Simulation summary

Q: What does LDA give for Cd6S2Se3Te (P3m1)?
A: The B_0 is 58 GPa.

Task: estimate the TASK result for Li8HfO6 (R-3).
Answer: effective mass of electrons 1.84 m_e

Q: What does MACE-MPA-0+D3(BJ) (machine-learned potential) give for half-Heusler TaFeSb?
A: The lowest q = 0 optical phonon frequency ν_opt (minus sign if imaginary) is 131.3 cm-1.

Task: estimate the PBE+U result for cubic PbTiO3.
Answer: theoretical E_g^dir 1.851 eV

Task: estimate the PBEsol result for Ca2VN3 (C2/c).
Answer: atomic volume 14 A^3/atom
As measured, it has a volume of 14.09 Å³/atom (293 K, diffraction).

Task: estimate the LDA result for TaRuN2 (P-6m2) (remark: doubtful: it includes the strain energy of another functional's geometry).
Answer: ΔE_f -0.5 eV atom⁻¹

Q: What does PBEsol give for wurtzite ZnS (-3.6% strain applied along the [11-20] axis)?
A: The atomic volume is 19 A^3/atom.
Experimentally, unstrained ZnS (P63mc) has a volume of 19.81 Å³/atom (diffraction).

Q: What does SevenNet-0 (machine-learned potential) give for InFeO3 (Pm-3m)?
A: The B_0 is 124 GPa.

Q: What does GFN1-xTB (tight binding) give for Ge5Sn (I-4m2)?
A: The atomic volume is 26 A^3/atom.

Task: estimate the PBE result for a two-dimensional (2D) nanosheet of V2O5 (-1.5% uniaxial strain along the shortest lattice vector).
Answer: resulting in-plane strain in the transverse direction 1.378 %

Q: What does r²SCAN give for NbMo3C2N2 (P3m1) (+2.4% biaxial strain in the (0001) plane)?
A: The atomic volume is 11 A^3/atom.

Task: estimate the PBEsol result for VNbO4 (Pc) (-1.6% isotropic strain within the (001) plane).
Answer: longest Nb bond length in the first coordination shell 2.053 Å and (001) out-of-plane strain 1.522 %

Q: What does LDA give for AgCuI2 (P3m1)?
A: The ΔE_f is -0.4 eV atom⁻¹.

Q: What does PBEsol give for PbZrO3 (P4mm)?
A: The energy per atom referenced to the Pm-3m structure is -46.45 meV atom⁻¹.

Q: What does PBE give for In2Ga2SeTe3 (Fmm2) (+4.5% strain applied along the [010] axis)?
A: The mean transverse normal strain is -0.861 %.

Q: What does PET-OMat-S (machine-learned potential) give for wurtzite InSb?
A: The lowest q = 0 optical phonon frequency ν_opt (minus sign if imaginary) is 31.42 cm-1.

Task: estimate the LDA result for DyY (P-6m2).
Answer: magnetization M 2.3 μB/atom

Task: estimate the PBE result for ScBiFe2O6 (R3) (remark: not the ground state).
Answer: ΔE_f -1.7 eV atom⁻¹

Q: What does PBE give for HfZrSi2O8 (I-4m2) (+2.4% uniaxial strain along [100], other dimensions held) (remark: without LO-TO splitting)?
A: The highest phonon wavenumber at q = 0 (without LO–TO splitting) is 957 cm-1.
Experiment gives unstrained HfZrSi2O8 (alloy, I41/amd) a highest zone-centre phonon of 1014 cm⁻¹ (Raman spectroscopy).

Q: What does PBEsol give for a two-dimensional (2D) nanosheet of Ge2SSe?
A: The ionisation energy is 4.4 eV.

Q: What does r²SCAN give for HfZn2Ge (P4/mmm)?
A: The Debye temperature derived from elastic moduli is 323.7 K.

Task: estimate the r²SCAN+rVV10 result for a two-dimensional (2D) nanosheet of Mo2SSe3 (remark: doubtful).
Answer: ionisation energy 5.9 eV

Q: What does r²SCAN give for ZrSi4GeN8 (I-4) (-0.8% biaxial strain in the (001) plane)?
A: The atomic volume is 11 A^3/atom.

Task: estimate the r²SCAN+D3(BJ)-ATM result for K2Sb2Al2O7 (P-3m1) (remark: without LO-TO splitting).
Answer: highest phonon wavenumber at q = 0 (without LO–TO splitting) 1012 cm-1